According to DFT (r2SCAN), Al7BSb4As4 in Pm has an enthalpy of formation of -0.22 eV per atom.
According to revPBE, the MnP-type NiSi(100) surface in Pnma (film thickness 10.4 Å) (remark: doubtful: it includes the strain energy of another functional's geometry) has a surface formation energy of 1.93 J/m^2.
According to MACE-MPA-0 (machine-learned potential), the orthorhombic HfRuTiN$_3$(010) surface in Imm2 (film thickness 4.1 Å) has a surface formation energy of 1.02 J/m^2.
Measurements on bulk Sb2SeTe2 (alloy, R-3m) find a band gap of 0.42 eV (98 K, FTIR). At the PBE+D3(BJ) level, an ultrathin sheet of rhombohedral Sb$_2$SeTe$_2$ in R3m (2-layer stack) shows a calculated E$_{gap}$ of 0.36 eV.
According to DFT (PBEsol), a neutral Si vacancy (next to 2 C) in CSi3 in P-4m2 (32-atom cell) has a largest displacement of a host atom of 0.522 Å.
At the DFT (PBEsol) level, PtBi2 in I4/mmm shows an enthalpy of formation of -0.11 eV per atom.
According to DFT (PBEsol), the orthorhombic Zn$_3$SO$_2$(110) surface in Cmc2$_1$ (film thickness 5.1 Å) has a surface formation energy of 0.67 J/m^2.
According to DFT (r2SCAN), the trigonal CuInO$_2$(11$\bar{2}$0) surface in P3m1 (film thickness 7.0 Å) has a density of states within about 0.2 eV of the Fermi energy of 0.578 states/eV per atom.
According to DFT (PBEsol), trigonal Rb$_4$IrCuC$_4$ in P$\bar{3}$m1 has a lattice parameter a of 5.388 Å, a c-axis length of 10.11 Å, a theoretical density of 4.218 g/cm³, an average distance from each atom to its closest neighbor of 2.152 Å and an average distance from Rb to its 12 nearest neighbors of 3.470 Å.
According to r2SCAN+D4, the monoclinic Ga$_3$AlN$_4$(010) surface in C2/m (film thickness 6.0 Å) has a surface formation energy of 2.53 J/m^2.
At the PBE+D3(BJ) level, a neutral N interstitial in GeSi2N4 in I-42d (28-atom cell) shows a total spin moment per cell of 1 μ_B and a largest atomic spin magnetic moment of 0.222 μ_B.
At the HSE06@PBE level, the (11-20) surface of Cs2PtC2 in P-3m1 (8.6 Å film) shows an ionization energy of 2.81 eV.
Experiment gives AlAs (zincblende, F-43m) an electron affinity of 3.5 eV (298 K). At the PBEsol+D3(BJ) level, the zincblende AlAs(110) surface in F$\bar{4}$3m (film thickness 16.2 Å) shows a CBM depth below vacuum of 4.28 eV.
Experiment gives NiMn (Pm-3m) a volume of 13.23 Å³/atom (diffraction). At the SevenNet-l3i5 (machine-learned potential) level, B2 NiMn shows a volume per atom of 12.4 Å^3/atom.
At the DFT (PBEsol) level, the orthorhombic CuSbS$_2$(100) surface in Pmn2$_1$ (film thickness 3.9 Å) shows a surface formation energy of 0.20 J/m^2.
According to DFT (PBEsol), the (100) surface of Sc2InN3 in C2/m (9.6 Å film) has an E$_{vac}$ − E$_F$ of 4.16 eV.
According to DFT (PBE), a neutral Al vacancy (next to 2 As and 2 P) in InAl2PAs2 in Imm2 (30-atom cell) (remark: doubtful: the moment doesn't fit the electron count, so bands are partly filled on this k-mesh) has a total spin moment per cell of 1.181 μ_B and a largest atomic spin magnetic moment of 0.143 μ_B.
At the DFT (LDA) level, the rhombohedral Pb$_4$CdSTe$_4$(11$\bar{2}$0) surface in R3m (film thickness 4.4 Å) shows an ionization energy of 5.07 eV.
According to DFT (r2SCAN), the (010) surface of BaCa5 in C2/m (12.0 Å film) has a density of states within about 0.2 eV of the Fermi energy of 1.334 states/eV per atom.
According to DFT (r2SCAN), the tetragonal SrLaBi(100) surface in I4/mmm (film thickness 9.8 Å) has an E$_{vac}$ − E$_F$ of 2.77 eV.
At the DFT (PBEsol) level, the monoclinic TiVO$_4$(010) surface in Pc (film thickness 9.1 Å) shows a surface formation energy of 0.70 J/m^2.
In experiments on CuInSe2 (I-42d), the ionisation energy is 5.65 eV (single crystal, (011) face, photoelectron spectroscopy). At the DFT (PBE) level, the chalcopyrite CuInSe$_2$(110) surface (film thickness 10.2 Å) shows an ionization energy of 4.97 eV.
At the DFT (PBEsol) level, the orthorhombic AlRhCo$_2$(110) surface in Pmmm (film thickness 6.3 Å) shows a density of states within about 0.2 eV of the Fermi energy of 1.239 states/eV per atom, a spin polarization ratio near the Fermi energy of -47.08 % and a largest atomic spin magnetic moment of 1.451 μ_B.
At the DFT (PBEsol) level, vanadium incorporated on the W sublattice in cubic NbWCo$_4$ in F$\bar{4}$3m (substituted fraction x = 1/4) shows a density of states within about 0.4 eV of the Fermi energy of 1.599 states/eV per atom, a spin polarization ratio near the Fermi energy of -4.48 %, a total spin moment per cell of 4.209 μ_B and a largest atomic spin magnetic moment of 0.309 μ_B.